Calculated properties

| Crystal | Space group | Case | measured | Functional | Result |
|---|---|---|---|---|---|
| Mo3MnIn2C2 | P3m1 | - | - | r2SCAN | DOS within ~0.2 eV of E_F 0.492 states/eV per atom; spin polarization near the Fermi level 2.77 %; maximum atom-resolved spin moment 3.081 μB |
| ZnSnF6 | R-3 | - | - | PET-MAD-S 1.6 (machine-learned potential) | stiffness matrix element C44 41.90 GPa; Hill-averaged Poisson ratio 0.124; longitudinal sound speed in the polycrystalline material 3.725 km s⁻¹; polycrystalline transverse sound velocity 2.440 km s⁻¹; Θ_D (elastic) 337.1 K |
| Al1 Ga2 N3 | P3m1 | +2% biaxial strain parallel to (0001), zero out-of-plane strain | Al1 Ga2 N3 (alloy, P63mc): band gap = 4.09 eV (film, photoluminescence peak) | HSE06 | calculated bandgap energy 3.56 eV |
| silver dicyanamide | Cmcm | -1% uniaxial deformation along [001] | - | r2SCAN | mean transverse strain ε_trans 0.453 % |